First-principles data

r²SCAN with the coupling to phonons run on Pd3CuGa4 (space group R3) finished: Sommerfeld constant γ from r2SCAN = 3.75 mJ/(mol K²)
r2SCAN meta-GGA run on C1 Ta1 V2 (space group P63/mmc) finished: formation energy from the elements = -0.3 eV per atom
r2SCAN meta-GGA run on anti-ThCr2Si2-type Er2BiO2 (remark: 4f levels left out) finished: calculated energy band gap = 0.0 eV
r2SCAN meta-GGA run on Fe1 La2 O6 Zn1 (space group C2/m) finished: bulk elastic modulus = 154 GPa
r²SCAN+U run on Li2NiO2F (space group C2/m) finished: highest magnetic moment on any atom = 0.97 Bohr magnetons, saturation magnetisation μ_0M_s = 0.00 T, ferromagnetic stabilization energy relative to the lowest competing magnetic order = -6 meV per magnetic atom
r2SCAN meta-GGA run on Co10 Mo2 Y1 (space group Immm) finished: bulk elastic modulus = 178 GPa
linear response in r²SCAN run on Ho3 Tl4 (space group R-3) finished: r2SCAN electron-phonon coupling strength = 0.89
the Bethe-Salpeter equation (on r²SCAN's bands) run on reidite (ZrSiO4) (space group I41/a) finished: lowest singlet exciton binding energy from the Bethe–Salpeter equation = 0.978 eV, exciton singlet–triplet splitting = 120.7 meV, oscillator strength f of the lowest-energy bright exciton, maximized over light polarization = 2.9 per nm³, total oscillator strength of the lowest bright exciton = 1.92 per nm³, energy of the first non-dark singlet exciton relative to the lowest singlet = 0.000 meV, energy of the first bright exciton relative to the lowest singlet exciton = 0.000 meV
Boltzmann equation in the hybrid HSE06 run on cubic CeO2, temperature: 300 finished: orientationally averaged κ_ph at room temperature from the BTE with HSE06 force constants = 13.36 W/(m·K), phonon thermal conductivity κ_ph in the direction where it is lowest, from the Boltzmann equation with HSE06 at room temperature = 13.36 W/(m·K), lattice thermal conductivity anisotropy ratio κ_max/κ_min at room temperature (BTE, HSE06) = 1.00, mean frequency-normalised phonon linewidth at room temperature from HSE06 Boltzmann transport = 2.40 %, relative weight of the Wigner coherence term in κ_lat at room temperature (BTE with the HSE06 hybrid functional) = 4.19 %; vs measured: thermal conductivity = 12 W/(m K) (300 K, technical insulator ceramic, not fully dense)
r2SCAN meta-GGA run on Cd2 In1 Na1 Te4 (space group I-42m), (102) facet finished: ionisation energy = 5.5 eV
r2SCAN meta-GGA run on Li5ZnTl (space group R3m) finished: density = 4.19 g/cc, decomposition energy (negative if stable) = 41 meV per atom, cohesive energy of the solid = 1.82 eV per atom, density of states at the Fermi energy = 0.36 per eV per atom
r2SCAN meta-GGA run on Ba2La2Se5 (space group Cmce) finished: calculated energy band gap = 1.8 eV
r²SCAN+rVV10 run on ordered Mg0.25Hg0.25Zn0.5Se (space group I-42m) finished: r2SCAN-BTE phonon thermal conductivity at room temperature, maximised over all directions = 2.63 W/(m·K)
HSE06 hybrid DFT run on Cd1 Cu2 Pb1 S3 Se1 (space group Cm) finished: calculated energy band gap = 0.0 eV
Eliashberg theory (on r²SCAN's linear response, with PBEsol's spin-orbit correction) run on Mo1 Ta3 (space group Immm) finished: ξ_0 (clean limit, r2SCAN + any SOC correction) = 319 nm, λ × mean-squared phonon energy from r2SCAN (SOC correction included, if any) = 159 meV², Allen-Dynes logarithmic average frequency ω_ln (r2SCAN, any SOC correction included) = 14.9 meV
HSE06+D3 run on Bi2 S3 (space group Pnma) finished: volume per atom = 24 A^3/atom; vs measured: volume = 25.11 Å³/atom (diffraction)
r2SCAN meta-GGA run on SrCdBi2 (space group I4/mmm), (118) surface finished: specific surface energy = 0.5 J/m^2
r2SCAN meta-GGA run on ferroelectric LiTaO3 (space group R3c) finished: λ (r2SCAN, electron doping of 0.1 e/atom) = 0.36, logarithmic average phonon frequency ω_log at a doping of 0.1 electrons per atom in r2SCAN = 33.0 meV, r2SCAN-based critical temperature for superconductivity in anisotropic theory under n-type doping of 0.1 electrons per atom = 0.8 K, SC transition temperature (r2SCAN, electron-doped, 0.1 e⁻/atom) = 0.7 K
r2SCAN meta-GGA run on half-Heusler MgNiSb finished: formation energy from the elements = -0.4 eV per atom
r²SCAN, for the best-conducting or the mean polarisation run on O1 Sc6 Sn2 (space group P-3m1) (remark: above a zero of ε1 at 1.02 eV that is too damped to count) finished: E_pl of the lowest plasmon mode (best-conducting or average polarization) = 14.29 eV
r²SCAN+rVV10 run on Os1 Sb1 Se1 (space group P21/c) finished: density = 10.84 g/cc, decomposition energy (negative if stable) = -71 meV per atom, cohesive energy of the solid = 4.94 eV per atom; vs measured: density = 10.89 g/cm³ (arsenopyrite type, 298 K, X-ray density)
HSE06 hybrid DFT run on andalusite (Al2SiO5) finished: calculated energy band gap = 6.8 eV; vs measured: band gap = 9.2 eV (andalusite, 300 K, normal-incidence specular reflectance)
r2SCAN meta-GGA run on B2 PdAl (space group Pm-3m), (110) facet finished: specific surface energy = 1.3 J/m^2
r²SCAN with the coupling to phonons run on Ca1 Ge1 Rh1 (space group P4/nmm), spin-orbit: if heavy finished: Sommerfeld constant from r2SCAN with any spin-orbit coupling correction included = 4.38 mJ/(mol K²)